DFT-PBEsol predicts that TiPt₂Cu (space group I4/mmm) has a mean ρ_0 × λ over crystal directions of 11.93 10⁻¹⁶ Ω m², a ρλ perpendicular to the c-axis of 17.32 10⁻¹⁶ Ω m², a ρλ along the c-axis of 7.350 10⁻¹⁶ Ω m², an isotropic Poisson ratio (VRH) of 0.311, a longitudinal sound velocity v_l (polycrystalline) of 4.982 km s⁻¹ and a polycrystalline transverse sound velocity of 2.609 km s⁻¹.

GFN1-xTB (tight binding) gives alpha-Sn (space group Fd-3m) a mean atomic volume of 34.4 Å³/atom. When it is measured, the volume is 34.19 Å³/atom (diffraction).

DFT-PBEsol gives Ca₂Co₄B₄ON (space group Cmmm) (-2.4% [100] uniaxial strain) a lowest zone-centre optic mode frequency (negative when imaginary) of 176.0 1/cm.

PET-MAD-S 1.6 (machine-learned potential) predicts that Al₄AsSb₃ (space group Pmm2) has a bulk modulus of 54 GPa.

hybrid DFT (HSE06) predicts that LiPt₂Au₉ (space group P3̄m1) has an enthalpy of formation of -0.12 eV atom⁻¹.

DFT (r2SCAN) predicts that LiC₂HO₂ (space group P1̄) (-1.5% [100] uniaxial strain) (remark: without LO-TO splitting) has a highest Γ-point phonon frequency of 3180 1/cm.

DFT (LDA) predicts that Pb₂GeSn (space group P3m1) (ε_biax = -2.4% in the (0001) plane) has an electronic density of states near the Fermi level (within about 0.2 eV) of 0.202 states/eV per atom, a strain energy per atom of 11.36 meV per atom and a mean in-plane stress (negative in compression) of -2.451 GPa.

DFT (r2SCAN) gives Pt₅Pb₃ (space group Cmmm) (at the lattice parameters of Rh₅Pb₃) (remark: without LO-TO splitting) a highest Γ-point phonon frequency of 173 1/cm.

DFT-PBEsol gives LuWO₄ (space group Cmmm) a ρ_calc of 9.409 g/cm³, a mean distance to the closest neighbouring atom of 1.988 Å, a cell parameter a of 6.726 Å, a b-axis length of 6.850 Å, a cell parameter along the c axis of 3.239 Å and an average Lu-site bond length (6 nearest neighbors) of 2.192 Å.

optB86b-vdW predicts that Sc₄CS₃ (space group I4/mmm) has an enthalpy of formation of -1.77 eV atom⁻¹.

OFR2 predicts that AuCu (space group Pm3̄m) has an enthalpy of formation of -0.04 eV atom⁻¹. Experimentally, AuCu (phase not stated) has a formation enthalpy of -4.46 kcal/mol (298.15 K).

DD-RSH-CAM+SOC gives Cs₂WO₂S₂ (space group C2/c) a calculated VBM–CBM gap of 5.08 eV.

DFT (r2SCAN) predicts that Pb2BO3Br (space group P321) has a harmonic mean of the directional hole effective masses of 1.113 m₀.

DFT-PBEsol gives RbAgMgCl₄ (space group I4mm) an enthalpy of formation of -1.39 eV atom⁻¹.

DFT-PBEsol gives WCrSi₂C₄ (space group P3m1) a calculated VBM–CBM gap of 0.00 eV.

DFT-PBEsol gives Ba₂CaNbO₆ (space group C2/m) (-4.5% [100] uniaxial strain) a lowest zone-centre optic mode frequency (negative when imaginary) of 43.17 1/cm.